First-principles data

[MACE-MPA-0 (machine-learned potential)] Ba2O6PbPt2Sr (space group Cm, no. 8): shear modulus (Hill average) = 36.28 GPa, Young's modulus (Hill average) = 94.87 GPa, highest zone-centre vibration of the computed cell = 488.1 cm⁻¹, energy of mixing from BaSrPtO3 and BaPbPtO3 in the C2/m structure = 5.064 meV/atom, Poisson's ratio (Hill average) = 0.307, longitudinal speed of sound in a polycrystal = 3.918 km/s
[MACE-MPA-0 (machine-learned potential)] Br5InK2 (space group C2, no. 5): shear modulus (Hill average) = 2.48 GPa, Young's modulus (Hill average) = 6.66 GPa, Poisson's ratio (Hill average) = 0.343, longitudinal speed of sound in a polycrystal = 1.884 km/s, transverse speed of sound in a polycrystal = 0.921 km/s, elastic Debye temperature = 88.56 K
[PET-OMAD-S (machine-learned potential)] GaInTe4Zn (space group I-4, no. 82): shear modulus (Hill average) = 19.35 GPa, Young's modulus (Hill average) = 49.14 GPa, elastic constant C11 = 54.37 GPa, elastic constant C12 = 31.51 GPa, elastic constant C13 = 25.49 GPa, elastic constant C33 = 48.25 GPa
[SevenNet-0 (machine-learned potential)] PtZnZr (space group P-62m, no. 189): shear modulus (Hill average) = 15.14 GPa, Young's modulus (Hill average) = 43.81 GPa, elastic constant C11 = 175.5 GPa, elastic constant C12 = 151.9 GPa, elastic constant C13 = 130.5 GPa, elastic constant C33 = 130.9 GPa
[GGA-PBEsol] ClCsI3KPd (space group Pm, no. 6): shear modulus (Hill average) = 5.11 GPa, Young's modulus (Hill average) = 13.05 GPa, highest zone-centre vibration of the computed cell = 278.0 cm⁻¹, energy of mixing from CsKPdCl4 and CsKPdI4 in the Pmmm structure = 2.913 meV/atom, Poisson's ratio (Hill average) = 0.276, longitudinal speed of sound in a polycrystal = 2.023 km/s
[PET-OMat-S (machine-learned potential)] BaSiSrZn (space group R3m, no. 160): shear modulus (Hill average) = 9.80 GPa, Young's modulus (Hill average) = 26.31 GPa, elastic constant C11 = 69.45 GPa, elastic constant C12 = 12.69 GPa, elastic constant C13 = 11.03 GPa, elastic constant C33 = 46.73 GPa
[GGA-PBEsol] AsO6SbSr (space group P312, no. 149): shear modulus (Hill average) = 53.20 GPa, Young's modulus (Hill average) = 137.2 GPa, elastic constant C11 = 249.3 GPa, elastic constant C12 = 111.9 GPa, elastic constant C13 = 55.02 GPa
[SevenNet-l3i5 (machine-learned potential)] CaCuGaSr (space group R3m, no. 160): shear modulus (Hill average) = 9.86 GPa, Young's modulus (Hill average) = 26.24 GPa, elastic constant C11 = 48.51 GPa, elastic constant C12 = 18.46 GPa, elastic constant C13 = 17.13 GPa, elastic constant C33 = 33.71 GPa
[r²SCAN] anatase O2Ti: shear modulus (Hill average) = 62.72 GPa, Young's modulus (Hill average) = 170.1 GPa, elastic constant C11 = 370.2 GPa, elastic constant C12 = 150.3 GPa, elastic constant C13 = 150.1 GPa, elastic constant C33 = 207.9 GPa [experiment: O2Ti (P42/mnm): shear modulus = 111.6 GPa (Hill average of measured elastic constants); O2Ti (phase not stated): Young's modulus = 280 GPa (typical, dense ceramic)]
[GGA-PBEsol] BaO3Pd (space group P6_3mc, no. 186): shear modulus (Hill average) = 28.09 GPa, Young's modulus (Hill average) = 74.23 GPa, elastic constant C11 = 118.9 GPa, elastic constant C12 = 42.68 GPa, elastic constant C13 = 27.71 GPa
[r²SCAN] AgAs2In3Te2 (space group P-4m2, no. 115): shear modulus (Hill average) = 19.17 GPa, Young's modulus (Hill average) = 50.84 GPa, elastic constant C11 = 79.99 GPa, elastic constant C12 = 26.32 GPa, elastic constant C13 = 39.73 GPa, elastic constant C33 = 66.30 GPa
[PET-MAD-S 1.6 (machine-learned potential)] Ga2In4P3Sb3 (space group Pmm2, no. 25): shear modulus (Hill average) = 27.97 GPa, Young's modulus (Hill average) = 71.77 GPa, Poisson's ratio (Hill average) = 0.283, Vickers hardness (empirical estimate) = 4.224 GPa, longitudinal speed of sound in a polycrystal = 4.209 km/s, transverse speed of sound in a polycrystal = 2.316 km/s